According to PBEsol, L10 ZnPt [P4/mmm, No. 123] has an atomic volume of 14.0 Å3/atom. In experiments on it, the volume is 14.40 Å³/atom (diffraction).
According to r2SCAN, TiAgRhRu [F-43m, No. 216] has an atomic volume of 14.9 Å3/atom.
At the PBEsol level, rock-salt NaBr [Fm-3m] shows an atomic volume of 26.1 Å3/atom. Experiment gives it a volume of 26.64 Å³/atom (diffraction).
At the PBEsol level, Cd2LiP2 [I4/mmm, No. 139] shows an atomic volume of 20.4 Å3/atom.
At the PET-OMAD-S (machine-learned potential) level, ordered In0.5Ga0.5P [P3m1, No. 156] shows an atomic volume of 22.8 Å3/atom.
At the r2SCAN level, ordered Hf0.25Ti0.75N [P4/mmm, No. 123] shows an atomic volume of 10.1 Å3/atom.
At the r2SCAN level, Ti2TaC3 [P-3m1, No. 164] shows an atomic volume of 10.5 Å3/atom.
According to LDA, B2AsSb [P-4m2, No. 115] (-2.25% biaxial strain in the (001) plane) has an atomic volume of 14.7 Å3/atom.
According to PBEsol, zinc-blende AlAs [F-43m] has an atomic volume of 22.9 Å3/atom. Experimentally, it has a volume of 22.67 Å³/atom (diffraction).
At the WC level, antifluorite Na2Te shows an atomic volume of 32.1 Å3/atom. In the lab, it shows a volume of 32.60 Å³/atom (diffraction).
At the PBE level, RhAl [P3m1, No. 156] shows an atomic volume of 14.7 Å3/atom.
According to Stillinger-Weber (force field), zinc blende ZnTe has an atomic volume of 28.4 Å3/atom. In the lab, ZnTe (F-43m) shows a volume of 28.08 Å³/atom (diffraction).
According to PBEsol, InTe [Fm-3m, No. 225] (at 8 GPa) has an atomic volume of 25.9 Å3/atom. As measured, InTe (Fm-3m) at ambient pressure has a volume of 29.22 Å³/atom (diffraction).
According to r2SCAN, Pt [Fm-3m, No. 225] has an atomic volume of 15.3 Å3/atom. In the lab, it shows a volume of 15.09 Å³/atom (diffraction).
According to PBE+D3(BJ), zinc-blende ZnS [F-43m] (-0.8% uniaxial strain along [111]) has an atomic volume of 19.8 Å3/atom. As measured, unstrained ZnS (F-43m) has a volume of 19.09 Å³/atom (diffraction).
According to r2SCAN, rock salt ScAs [Fm-3m, No. 225] has an atomic volume of 20.5 Å3/atom. In the lab, it shows a volume of 20.39 Å³/atom (diffraction).
At the r2SCAN level, MoWN2 [P-6m2] shows an atomic volume of 10.2 Å3/atom.
According to PBEsol, zinc-blende InP [F-43m] has an atomic volume of 25.3 Å3/atom. In the lab, it shows a volume of 25.03 Å³/atom (diffraction).
At the MACE-MPA-0 (machine-learned potential) level, ordered In0.5Al0.5P [P3m1, No. 156] (-1.6% biaxial strain in the (0001) plane) shows an atomic volume of 23.0 Å3/atom.
According to non-SCC DFTB (tight binding), stishovite (SiO2) [P42/mnm, No. 136] (at 7.5 GPa) has an atomic volume of 7.4 Å3/atom. Experiment gives SiO2 (P42/mnm) at ambient pressure a volume of 7.77 Å³/atom (diffraction).
At the EAM (force field) level, Pt2Ti [Cmmm, No. 65] shows an atomic volume of 15.7 Å3/atom.
According to SevenNet-l3i5 (machine-learned potential), NbMo3 [P2/m] has an atomic volume of 16.4 Å3/atom.
According to LDA, CaK2F4 [I4/mmm, No. 139] has an atomic volume of 17.1 Å3/atom.
At the LDA level, CuAl2-type In2Cu shows an atomic volume of 18.5 Å3/atom.